LaNiSb (P63/mmc): calculated and measured properties

### Lattice constant a
| source | value | notes |
|---|---|---|
| lab | 4.406 Å | X-ray powder diffraction |
| DFT-r2SCAN | 4.398 Å | calculated |
| DFT-PBEsol | 4.365 Å | calculated |

### Lattice constant c
| source | value | notes |
|---|---|---|
| lab | 8.396 Å | X-ray powder diffraction |
| DFT-r2SCAN | 8.535 Å | calculated |
| DFT-PBEsol | 8.332 Å | calculated |